{"compound": "Cu2CdGeSe2S2", "space_group": "Fmm2", "method": "r²SCAN", "44 component of the elastic stiffness tensor in Voigt notation [GPa]": 35.7, "55 component of the elastic stiffness tensor in Voigt notation [GPa]": 36.7, "66 component of the elastic stiffness tensor in Voigt notation [GPa]": 16.3}
{"compound": "C6H14CuN4O12", "space_group": "P-1", "expt.": "volume = 9.05 Å³/atom (148 K, diffraction)", "method": "r2SCAN+rVV10", "atomic volume [Å3/atom]": 8.6}
{"compound": "BaSm2Se4", "space_group": "Pnma", "method": "r2SCAN+rVV10", "conduction-band effective mass [m_e]": 0.51}
{"compound": "MoCrB2", "space_group": "I-4m2", "method": "r²SCAN", "largest spin magnetic moment in an atom-centered sphere [μB]": 1.35}
{"compound": "BiBr2Cl", "space_group": "C2/m", "method": "r2SCAN+rVV10", "centre of gravity of the occupied Cl 3p states with respect to the top of the valence band [eV]": -2.01}
{"compound": "Rh2WO6", "space_group": "P4_2/mnm", "method": "HSE06+SOC", "conduction-band effective mass [m_e]": 0.72}
{"compound": "GdRu2SiP", "space_group": "I4mm", "method": "r²SCAN", "electron occupation of the 5d subshell per gadolinium atom": 2.1, "gadolinium 5d band centre (filled states only, Fermi level at zero) [eV]": -3.05, "electron occupation of the 4f subshell per gadolinium atom": 7.1, "gadolinium 4f band centre (filled states only, Fermi level at zero) [eV]": -5.21, "electron occupation of the 4d subshell per ruthenium atom": 7.4, "ruthenium 4d band centre (filled states only, Fermi level at zero) [eV]": -2.83}
{"compound": "Cs2MnICl6", "space_group": "I4/mmm", "method": "r2SCAN+U+rVV10 shifted to the HSE06 gap", "long-wavelength refractive index": 2.22, "electronic dielectric constant": 4.95, "birefringence in the long-wavelength limit": 0.207, "birefringence at 589 nm": 1.014, "lowest photon energy with direct absorption coefficient α_dir ≥ 1 μm⁻¹ [eV]": 1.51, "computed offset of the absorption onset above the band gap [eV]": 0.00}
{"compound": "Y3Mg3Pd2Zn", "space_group": "P-62m", "method": "r²SCAN", "formation energy [eV atom⁻¹]": -0.55}
{"compound": "Ba2InWO6", "space_group": "I4/mmm", "method": "r2SCAN+U", "Pugh's ductility index (B/G)": 1.99, "longitudinal sound velocity [km/s]": 5.80, "S-wave velocity V_S [km/s]": 3.18, "average speed of sound [km/s]": 3.55, "θ_Debye [K]": 436, "minimum lattice thermal conductivity κ_min [W/m·K]": 1.2}
{"compound": "CuAg5Zn2", "space_group": "Amm2", "method": "r²SCAN", "real relative permittivity (n² − k²) at 633 nm": -21, "ε″(633 nm)": 5.1}
{"compound": "Cs2LiBiCl6", "space_group": "Fm-3m", "method": "r2SCAN+rVV10", "DOS effective mass m_d* of the conduction band [m_e]": 2.7, "effective conduction band density of states (300 K) [cm⁻³]": 1.1e+20, "energy separation to the next conduction band [eV]": 0.00, "effective mass of holes [m_e]": 1.6, "m_dh* [m_e]": 6.2, "effective density of states at the valence band edge at 300 K [cm⁻³]": 3.9e+20}